DFT results

In experiments on AuO2F6 (P-1), the volume is 13.06 Å³/atom (diffraction).
Q: What does vdW-DF-C09 give for α-AuO₂F₆?
A: The average volume per atom is 12.5 A^3/atom.

Q: What does r2SCAN give for Hf2 N3 Nb1 (space group I4/mmm) (-1.2% strain applied along the [001] axis)?
A: The average volume per atom is 11.2 A^3/atom.